Compound; Symmetry; Case; Theory; Remark; Result; observed
CsK2Br3; P-3m1; -; r2SCAN; -; "lattice parameter a 4.812 Å; unit-cell parameter c 11.96 Å; theoretical density 3.120 g/cm³; average nearest-neighbor distance 3.379 Å; minimum nearest-neighbour distance for K 3.334 Å"; -
Sc2SeS; P63/mmc; -; r2SCAN; -; "lattice parameter a 3.722 Å; unit-cell parameter c 12.61 Å; theoretical density 4.411 g/cm³; average nearest-neighbor distance 2.614 Å"; -
Hf4ZrS6Se4; P3m1; -; r²SCAN+D3(BJ); -; "lattice parameter a 3.685 Å; unit-cell parameter c 30.04 Å; theoretical density 6.175 g/cm³; average nearest-neighbor distance 2.579 Å"; -
CsO3Br; R3m; -; HSE06; -; "lattice parameter a 6.566 Å; unit-cell parameter c 8.499 Å; theoretical density 4.095 g/cm³; average nearest-neighbor distance 1.973 Å"; a = 6.47, c = 8.18 Å (G0_7 type)
V3B4; Immm; -; r2SCAN; -; "lattice parameter a 2.968 Å; b-axis lattice constant 3.025 Å; unit-cell parameter c 13.15 Å; theoretical density 5.513 g/cm³; average nearest-neighbor distance 1.951 Å"; a = 2.986, b = 3.03, c = 13.18 Å (diffraction, on the paper's own axes), density = 5.44 g/cm³ (D7b, orthorhombic, calculated from the unit cell)
PdSnF6; R-3; biaxial ε∥ = +1.5%, (0001) plane; r2SCAN; doubtful: two programs disagree under PBEsol; lattice parameter a 5.354 Å; -
cinnabar-type CdTe; P3121; +1% strain applied along the [1-100] axis; r2SCAN; -; "lattice parameter a 4.593 Å; unit-cell parameter c 10.43 Å; theoretical density 6.314 g/cm³; average nearest-neighbor distance 2.872 Å; shortest Cd nearest-neighbour distance 2.869 Å; longest Cd bond length in the first coordination shell 2.878 Å"; unstrained CdTe (F-43m): density = 5.86 g/cm³ (300 K)
Ti2CuGe; P4/mmm; biaxial ε∥ = -0.5%, (001) plane; r2SCAN; -; "lattice parameter a 3.919 Å; unit-cell parameter c 3.811 Å; theoretical density 6.579 g/cm³; average nearest-neighbor distance 2.733 Å; shortest Ti nearest-neighbour distance 2.733 Å; longest Ti bond length in the first coordination shell 2.771 Å"; -
AgBS2; C2/c; biaxial ε∥ = -3%, (001) plane; HSE06+D3; -; "lattice parameter a 7.286 Å; b-axis lattice constant 8.840 Å; unit-cell parameter c 5.205 Å; theoretical density 3.984 g/cm³; average nearest-neighbor distance 2.021 Å; shortest Ag nearest-neighbour distance 2.386 Å"; -
Ga2PAs; R-3m; -; r2SCAN; -; "lattice parameter a 3.926 Å; unit-cell parameter c 39.05 Å; theoretical density 4.690 g/cm³; average nearest-neighbor distance 2.377 Å"; -
MoSnSSe3; P3m1; at 1.5 GPa; r²SCAN+rVV10; -; "lattice parameter a 3.572 Å; unit-cell parameter c 11.84 Å; theoretical density 6.141 g/cm³; average nearest-neighbor distance 2.572 Å; mean distance between the molybdenum site and the 6 closest atoms 2.525 Å"; -
CaHe2TiF6; Fm-3m; -; r2SCAN; -; "lattice parameter a 8.251 Å; theoretical density 2.482 g/cm³; average nearest-neighbor distance 2.120 Å"; -
CsErS2; R-3m; biaxial ε∥ = -2.4%, (0001) plane; PBEsol; -; "lattice parameter a 3.942 Å; unit-cell parameter c 23.87 Å; theoretical density 5.650 g/cm³; average nearest-neighbor distance 2.875 Å; shortest Cs nearest-neighbour distance 3.399 Å; longest Cs bond length in the first coordination shell 3.399 Å"; unstrained CsErS2 (R-3m): a = 4.039, c = 24.017 Å
La6Cu3Ni; Amm2; +1% strain applied along the [010] axis; r2SCAN; -; "lattice parameter a 5.119 Å; b-axis lattice constant 5.197 Å; unit-cell parameter c 20.18 Å; theoretical density 6.700 g/cm³; average nearest-neighbor distance 3.063 Å; shortest Ni nearest-neighbour distance 3.004 Å"; -
Li2In; Cmcm; -; PBEsol; -; "lattice parameter a 4.685 Å; b-axis lattice constant 9.918 Å; unit-cell parameter c 4.661 Å; theoretical density 3.947 g/cm³; average nearest-neighbor distance 2.795 Å"; -
MnPd2In; Fm-3m; at 5 GPa; r2SCAN; -; "lattice parameter a 6.305 Å; theoretical density 10.14 g/cm³; average nearest-neighbor distance 2.730 Å; shortest Pd nearest-neighbour distance 2.730 Å; longest Pd bond length in the first coordination shell 2.730 Å; change in cell volume -3.313 %"; MnPd2In (L2_1, Fm-3m) at ambient pressure: a = 6.373 Å
LaNbO4; I41/a; +3% strain applied along the [001] axis; r2SCAN; -; "lattice parameter a 5.370 Å; unit-cell parameter c 11.97 Å; theoretical density 5.691 g/cm³; average nearest-neighbor distance 1.971 Å; shortest O nearest-neighbour distance 1.866 Å; longest O bond length in the first coordination shell 1.866 Å"; unstrained LaNbO4 (monoclinic, C2/c): density = 5.906 g/cm³ (powder, X-ray density, XRD unit cell)
Al2SbBi; P-4m2; -; r2SCAN; -; "lattice parameter a 4.431 Å; unit-cell parameter c 6.275 Å; theoretical density 5.185 g/cm³; average nearest-neighbor distance 2.703 Å; average distance from Al to its 4 nearest neighbors 2.715 Å"; -
CaLa2SnN; P4/mmm; -; r2SCAN; -; "lattice parameter a 5.094 Å; unit-cell parameter c 4.949 Å; theoretical density 5.826 g/cm³; average nearest-neighbor distance 2.719 Å; average distance from N to its 6 nearest neighbors 2.523 Å"; -
Ca2RhPt3; R-3m; -; r2SCAN; -; "lattice parameter a 5.386 Å; unit-cell parameter c 13.14 Å; theoretical density 11.60 g/cm³; average nearest-neighbor distance 2.837 Å"; -
SbCrO3; R3c; -; PBEsol; -; "lattice parameter a 5.472 Å; unit-cell parameter c 13.58 Å; theoretical density 6.271 g/cm³; average nearest-neighbor distance 1.984 Å"; -
BeO2; Pa-3; -; r2SCAN; -; "lattice parameter a 4.276 Å; theoretical density 3.485 g/cm³; average nearest-neighbor distance 1.577 Å"; -
Na2La4Ta2S11O; P1; at 4.5 GPa; r2SCAN; -; "lattice parameter a 6.294 Å; b-axis lattice constant 7.126 Å; unit-cell parameter c 9.435 Å; theoretical density 5.228 g/cm³; average nearest-neighbor distance 2.448 Å; shortest La nearest-neighbour distance 2.498 Å"; -
MgSiO3 post-perovskite; -; -1% strain applied along the [010] axis; r2SCAN; -; "lattice parameter a 2.686 Å; b-axis lattice constant 9.002 Å; unit-cell parameter c 6.671 Å; theoretical density 4.135 g/cm³; average nearest-neighbor distance 1.841 Å; shortest Si nearest-neighbour distance 1.792 Å"; unstrained MgSiO3 (enstatite, Pbca): density = 3.19 g/cm³ (initial density before shock)